{"compound": "Cd4P2I3", "space_group": "Pbca, orthorhombic", "method": "HSE06+D3", "volume [Å³ per atom]": 27.8, "measured": "volume 28.83 Å³/atom (diffraction)"}
{"compound": "intermetallic Pd2In3", "space_group": "P-3m1, trigonal", "method": "LDA", "formation energy [eV per atom]": -0.52, "measured": "formation enthalpy -285 kJ/mol (300 K, high-temperature direct drop calorimetry)"}
{"compound": "413 MAX phase Ti4AlN3", "method": "PBE", "remark": "the same as without the splitting, since it is a metal in PBE", "highest phonon at Γ with LO-TO splitting [cm⁻¹]": 595}
{"compound": "cobalt phosphide (CoP2)", "space_group": "P21/c, monoclinic", "method": "vdW-DF3-opt2", "lattice constant a [Å]": 5.527, "lattice constant b [Å]": 5.529, "lattice constant c [Å]": 5.598, "cell angle β [degrees]": 114.48, "measured": "a = 5.55, b = 5.54, c = 5.61 Å (powder, on the paper's own axes)"}
{"compound": "BiTl2P2S7", "space_group": "C2/c, monoclinic", "method": "revPBE", "remark": "it relaxed far from the starting structure", "formation energy [eV per atom]": -0.37}
{"compound": "iron oxide (Fe4O5)", "space_group": "Cmcm, orthorhombic", "method": "r²SCAN+D3", "elastic constant C33 [GPa]": 294, "elastic constant C44 [GPa]": 75.3, "elastic constant C66 [GPa]": 88.9}
{"compound": "D022 Ni3V", "method": "B3LYP", "volume [Å³ per atom]": 11.2, "measured": "volume 11.31 Å³/atom (diffraction)"}
{"compound": "TlAsS2", "space_group": "P21/c, monoclinic", "system": "based on the r²SCAN-rVV10 crystal structure", "method": "LC-ωPBE", "calculated least direct gap [eV]": 6.75, "measured": "band gap 2.25 eV (lorandite, single crystal, polarized optical spectroscopy)"}